Ba$_{2}$CdHfO$_{5}$ (space group Pmma, No. 51) / r2SCAN / net spin moment: 0.00 Bohr magnetons per atom
Br$_{4}$GdNa (space group P2/c, No. 13) / HSE06 / computed band-gap energy: 5.11 eV
Mn6AlSi (space group P4/mmm) / r2SCAN with the RPA's correction / RPA-corrected average energy of a set of vacancies: 1.95 eV
LiBaCuSnS4 (space group I-4) / r2SCAN+rVV10 / heat of formation: -1.19 eV/atom
OSn$_{2}$ (space group Ibam, No. 72) / r2SCAN / heat of formation: -0.64 eV/atom
BaSiSe2S (space group Pnma), (100) surface / r2SCAN / γ$_{surf}$: 0.37 J/m^2
Nd8O9Se3 (space group C2/m) / r2SCAN / D$_{calc}$: 6.74 g/cm³ / energy above the lowest-energy combination of other phases: 36 meV atom⁻¹
GeO2 (space group Pnma) / HSE06 / heat of formation: -1.61 eV/atom [measured: GeO2 (phase not stated): formation enthalpy = -538 kJ/mol (298 K)]
Na$_{2}$NbTaTe$_{4}$ (space group P-6m2, No. 187) / r2SCAN+rVV10 / heat of formation: -0.68 eV/atom
BaO (space group P6$_{3}$/mmc, No. 194) / HSE06 / computed direct gap E$_{g}$^dir: 3.48 eV [measured: BaO (NaCl type, Fm-3m): smallest direct gap = 3.98 eV (single crystal, 2 K, direct gap at X point)]
GeIr (space group Pnma, No. 62) / r2SCAN / shear modulus: 68 GPa / elastic modulus (E): 182 GPa
FO$_{2}$V (space group C2/c, No. 15) / r2SCAN+U+rVV10 / cell volume per atom: 12.7 Å³ per atom
Ga$_{2}$STe (space group Pmma, No. 51) / HSE06+D3 / heat of formation: -0.55 eV/atom
AlCa$_{2}$GaO$_{5}$ (space group Ima2, No. 46), (110) surface / r2SCAN / γ$_{surf}$: 1.46 J/m^2
AlCaLiSbSe$_{2}$Sr (space group R-3m, No. 166) / r2SCAN / shear modulus: 31 GPa / elastic modulus (E): 76 GPa
Rh$_{3}$SbTe$_{2}$ (space group P6$_{3}$/mmc, No. 194), (10-13) surface / r2SCAN+rVV10 / γ$_{surf}$: 0.90 J/m^2
B$_{8}$CrV (space group Pmmm, No. 47), (110) surface, no spin / r2SCAN / γ$_{surf}$: 2.89 J/m^2
1T-Se$_{2}$Ti / r2SCAN+D4 / cell volume per atom: 22.3 Å³ per atom [measured: volume = 21.60 Å³/atom (diffraction)]
AuNb$_{2}$ (space group Cmme, No. 67) / r2SCAN / net spin moment: 0.00 Bohr magnetons per atom
MoSeCl (space group F-43m) / r2SCAN+rVV10 / heat of formation: -0.94 eV/atom
GeW19O60 (space group P1) / r2SCAN+U / heat of formation: -2.12 eV/atom
BiIO$_{4}$ (space group Pca2$_{1}$, No. 29), (010) surface, atoms: as cut / r2SCAN+rVV10 / semilocal ionisation potential IP = E$_{vac}$ − E$_{V}$: 6.64 eV / semilocal electron affinity χ = E$_{vac}$ − E$_{C}$: 3.82 eV
Ge$_{7}$O$_{27}$Si$_{5}$Sr$_{3}$ (space group P1, No. 1) / HSE06 / computed direct gap E$_{g}$^dir: 5.06 eV / computed band gap including spin-orbit coupling: 4.90 eV / D$_{calc}$: 4.11 g/cm³ / energy above the lowest-energy combination of other phases: 75 meV atom⁻¹
Ag$_{2}$Cl$_{8}$MnNa$_{4}$ (space group C2/m, No. 12) / r2SCAN+rVV10 / D$_{calc}$: 3.19 g/cm³ / energy above the lowest-energy combination of other phases: 10 meV atom⁻¹ / E$_{coh}$: 3.30 eV/atom
AlF$_{6}$In (space group R-3, No. 148) / r2SCAN / shear modulus: 38 GPa / elastic modulus (E): 80 GPa
SiTe$_{2}$ (space group I-42d, No. 122) / r2SCAN / bulk modulus B: 3 GPa
BaGeY (space group Pnma, No. 62), (001) surface / r2SCAN / γ$_{surf}$: 0.58 J/m^2
Mn$_{3}$N (space group Cmmm, No. 65), (010) surface / r2SCAN / work function: 3.61 eV
Mn$_{4}$(OH)$_{9}$F$_{7}$·H$_{2}$O (space group P1, No. 1) / r2SCAN+rVV10 / shear modulus: 31 GPa / elastic modulus (E): 77 GPa
BCa$_{15}$O$_{48}$ScSe$_{15}$ (space group P1, No. 1), (01-1) surface / r2SCAN / γ$_{surf}$: 0.48 J/m^2
Al$_{3}$Bi$_{2}$Cs$_{2}$Zr$_{11}$ (space group I4/mmm, No. 139) / r2SCAN / heat of formation: -0.32 eV/atom
Mg4Sc5In3S16 (space group P1), (-111) surface / r2SCAN+rVV10 / γ$_{surf}$: 0.91 J/m^2